DFT results

Pt10Tl2AsP (space group Pmmm)
functional: PET-OMAD-S (machine-learned potential)
Hill-averaged shear modulus GH: 53.49 GPa
isotropic Young's modulus in the Voigt–Reuss–Hill (VRH) scheme: 147.7 GPa

GaInAsSb (space group Pmm2), +2% uniaxial strain along [010]
functional: PBE
lowest zone-center optical phonon frequency (negative if imaginary): 50.28 cm⁻¹

AlInN2 (space group P4/mmm)
functional: PET-OMAD-S (machine-learned potential)
formation energy: -0.35 eV/atom

Ca2RuH6 (space group Fm-3m)
functional: PBEsol
incompressibility: 62 GPa

CaTe (space group Fm-3m, no. 225), cell parameters taken from SrTe
functional: PBE
calculated min. direct gap: 2.357 eV

KLiTa2O6 (space group C2), +2% biaxial strain in the (010) plane
functional: PBEsol
volume: 14.1 Å^3/atom

tetragonal LaOCl (space group P4/nmm, no. 129), (100) biaxial strain, ε = +3%
functional: PBE
unit-cell parameter c: 7.195 Å
ρ: 5.103 g/cm^3
mean nearest-neighbour (NN) spacing: 2.660 Å
shortest bond length from O to its first coordination sphere: 2.363 Å
longest center-to-vertex distance in the O coordination polyhedron: 2.451 Å
strain perpendicular to the (100) plane: -1.974 %
experimental value: unstrained LaOCl (P4/nmm): density 5.41 g/cm³; unstrained LaOCl (PbFCl type, P4/nmm): a = 4.113, c = 6.871 Å (X-ray diffraction)

Hf4PtSi3 (space group Pm, no. 6)
functional: r²SCAN
calculated E_gap: 0.00 eV

AgMoO3 (space group Pm-3m, no. 221)
functional: PBEsol
calculated E_gap: 0.00 eV

Pb (space group Fm-3m)
functional: PBEsol
volume: 30.0 Å^3/atom
experimental value: volume 30.33 Å³/atom (diffraction)

Ga4SbAs3 (space group P-43m, no. 215), cell parameters taken from In4SbAs3
functional: PBE
mean nearest-neighbour (NN) spacing: 2.710 Å
mean distance between the gallium site and the 4 closest atoms: 2.722 Å

W2Rh3Co3 (space group Amm2, no. 38)
functional: LDA
magnetization M: 0.00 Bohr magnetons per atom

WNbS2Se2 (space group P3m1, no. 156), (0001) biaxial strain, ε = +0.8%
functional: GFN1-xTB (tight binding)
volume: 17.8 Å^3/atom

ZrVSi2 (space group Pmmm, no. 47)
functional: PET-OMAD-S (machine-learned potential)
formation energy: -0.41 eV/atom

GaAlN2 (space group R3m, no. 160), (11-20) biaxial strain, ε = +3%
functional: GW (G0W0@PBEsol)
calculated min. direct gap: 3.447 eV

HfZr3O8 (space group C2/m, no. 12)
functional: WC
remark: doubtful: it includes the strain energy of another functional's geometry
formation energy: -3.61 eV/atom